According to r2SCAN+rVV10, the Y4BiTe7(110) surface in P-4m2 has an E_surf of 0.50 J/m².
According to hybrid DFT (HSE06), MgZrO3 in R3c has a net spin moment of 0.00 μB/atom.
At the B3LYP level, chalcopyrite CuAlSe2 in I-42d (remark: without LO-TO splitting) shows a highest Γ-point phonon frequency of 357 cm^-1.
At the DFT (r2SCAN) level, zinc blende boron arsenide shows a r2SCAN electron-phonon coupling constant λ at a doping of 0.1 holes per atom of 0.36, a logarithmic average phonon frequency ω_log at 0.1 holes per atom in r2SCAN of 48.3 meV, a T_c (anisotropic, r2SCAN, 0.1 holes/atom) of 0.9 K and a r2SCAN superconducting transition temperature at a doping of 0.1 holes per atom of 0.9 K.
According to r2SCAN+rVV10, In4Sb3As in I-42m has an average volume per atom of 32.9 Å³ per atom.
According to DFT (r2SCAN), BaAl12O19 in P63mc has a MFP below which phonons contribute 50% of κ_lat at 300 K (r²SCAN, BTE) of 42.9 nm and a four-phonon scattering fraction for heat-carrying modes at 300 K from the Boltzmann transport equation with r2SCAN of 2.6 %.
According to optB86b-vdW, NaCu2Te2 in P-3m1 has a theoretical density of 5.74 g/cc, an energy relative to the most stable decomposition products of 16 meV per atom and a density of states at the Fermi level of 0.55 per eV per atom.
According to DFT-PBEsol, FeSb4 in C2/m has an incompressibility of 80 GPa.
At the Eliashberg theory (on r2SCAN's linear response, with PBEsol's spin-orbit correction) level, Pt (platinum) in Fm-3m shows a λ × mean-squared phonon energy of 84.5 meV² and an ω_log (r2SCAN, with any SOC correction) of 10.2 meV.
At the DFT (r2SCAN) level, Mn7Fe in Fm-3m shows a net spin moment of 1.37 μB/atom.
At the DFT (r2SCAN) level, D0a TiCu3 shows a ratio of the second-largest to the largest principal plasma energy of 0.72, a flat-surface solar absorptance of 44 %, a light transmittance τ_v of a layer of thickness 10 nm under daylight illumination of 26 %, a localized surface plasmon resonance quality factor −ε_1/ε_2 at 633 nm of 0.00, a spectral reflectance at 633 nm of 53 % and a difference in reflectivity between polarization directions at a wavelength of 633 nm of 9 points.
According to DFT (r2SCAN), CdPt3O6 in Cmmm has an incompressibility of 220 GPa.
At the r2SCAN+D3 level, AlS (aluminum monosulfide) in R3m shows a Raman shift of the strongest line above 50 cm⁻¹ of 210 cm^-1, an absolute Raman efficiency of the dominant line at wavenumbers greater than 50 cm⁻¹ of 1582.7 10⁻⁹ per cm and steradian, a Raman efficiency summed over all non-longitudinal modes above 50 cm⁻¹ of 2023.8 10⁻⁹ per cm and steradian, a fraction of the total integrated Raman intensity in the strongest peak of 78 % and an ω_max(Γ) without LO-TO splitting of 505 cm^-1.
At the Meep, on r2SCAN with the gap of HSE06 level, CoAsS (cobalt sulfarsenide) in Pmn21 (gap: HSE06) shows a mask-induced best-focus difference between two pitches of 7.9 nm and a dense L/S contrast of the mask of 92.4 %.
At the Boltzmann equation in the hybrid HSE06 level, wurtzite magnesium selenide (temperature: 300) shows an average κ_L at 300 K (HSE06, BTE) of 23.61 W/m-K, a lattice contribution to the thermal conductivity at 300 K, minimized over direction (Boltzmann equation, HSE06 hybrid functional) of 22.23 W/m-K, a max-to-min anisotropy ratio of the phonon thermal conductivity at 300 K from HSE06 BTE calculations of 1.19, an average phonon linewidth as a percentage of frequency at 300 K from a BTE calculation at the HSE06 level of 0.80 % and a coherence (tunnelling) conductivity normalised to total κ_L at 300 K (HSE06 + BTE) of 0.16 %.
According to hybrid DFT (HSE06), SrSeO4 in P21/c has a theoretical electronic band gap of 6.00 eV.
At the HSE06 with spin-orbit coupling where it matters, over all directions level, AgInGeSe4 in I-4 shows an electron band mass of 0.18 m_e.
According to G₀W₀@PBEsol, FeCuAl in P4/nmm has a τ_e at 2 eV (G₀W₀, PBEsol starting point) of 4.2 fs, an electron λ_inel (2 eV, G₀W₀ on PBEsol) of 1.8 nm, an electron λ_inel (5 eV, G₀W₀ on PBEsol) of 2.0 nm, a τ_h at 2 eV (G₀W₀, PBEsol starting point) of 3.9 fs, a hole inelastic mean free path at 2 eV (G0W0 on top of PBEsol) of 0.8 nm and a majority-to-minority electron IMFP ratio λ↑/λ↓ at 2 eV from G₀W₀ with a PBEsol starting point of 8.3.
At the DFT (r2SCAN) level, sudburyite (palladium antimonide) shows a Fermi velocity (RMS average) of 9.57 10⁵ m/s, a plasma frequency for light polarized along a of 6.88 eV, a plasma frequency along the b axis of 6.88 eV and a plasma frequency ω_p along c of 6.98 eV.
According to DFT (r2SCAN), Sc4SiN3 in P63/mmc has a net spin moment of 0.00 μB/atom.
At the r2SCAN+rVV10 level, the RhPt3Sb8(10-2) surface in P2/m shows a work function Φ of 4.57 eV.
At the vdW-DF3-opt2 level, Sc2GeTe4 in C2/m shows a formation energy from the elements of -0.88 eV per atom.
At the DFT (r2SCAN) level, MgAl2GeN4 in I-42m shows an average volume per atom of 11.0 Å³ per atom.
At the r2SCAN+rVV10 level, CaPtF6 in R-3 shows a formation energy from the elements of -2.60 eV per atom.
According to DFT (r2SCAN), NaCaTa2O6 in R32 has a theoretical density of 7.15 g/cc, an energy relative to the most stable decomposition products of 36 meV per atom, a cohesive energy E_c of 6.62 eV per atom and a density of states at the Fermi level of 0.20 per eV per atom.
At the Meep, on r2SCAN with the gap of HSE06 level, GaNbO4 (gallium niobate) in C2/m (gap: HSE06, wavelength: 589, pitch: 265, height: 471) shows a flat-lens zone efficiency at λ = 589 nm of 56.6 %.
According to DFT (r2SCAN), the Ti2V2C3(201) surface in C2/m has a work function Φ of 3.68 eV.
At the hybrid DFT (HSE06) level, AgIn2AsSe2 in I-4m2 shows a theoretical electronic band gap of 0.54 eV.
In the lab, LiBO2 (P21/c) shows a volume of 9.26 Å³/atom (diffraction). At the DFT (r2SCAN) level, LiBO2 in I-42d shows an average volume per atom of 7.1 Å³ per atom.
According to DFT-PBEsol, Ti5Sn3O in P63/mcm (wavelength: 633, thickness: 10) has a b* (yellowness/blueness) of 3, a metric chroma (C*) of 3, a flat-surface solar absorptance of 47 %, a light transmittance τ_v of a layer of thickness 10 nm under daylight illumination of 25 %, a hyperbolic window width ΔE of 0.00 eV and a difference in reflectivity between polarization directions at a wavelength of 633 nm of 16 points.
In the lab, FeRh (Pm-3m) shows an ordered moment of 3.2 μB (CsCl type, for Fe, ferromagnetic phase, neutron diffraction) and a saturation moment per atom of 1.85 μB (CsCl-type, polycrystal, 52.0 at.% Rh; high-temperature ferromagnetic phase, extrapolated to 0 K, magnetization). At the DFT (r2SCAN) level, B2 iron rhodium shows a max. atomic moment of 3.43 μB, a spontaneous magnetization of 1.91 T, a magnitude of the spin polarisation of the Fermi-level density of states of 83 % and an energetic preference for ferromagnetism over the lowest-lying alternative ordering of 56 meV per magnetic atom.
At the TASK level, Sc2InO in P63/mmc shows a theoretical electronic band gap of 0.00 eV.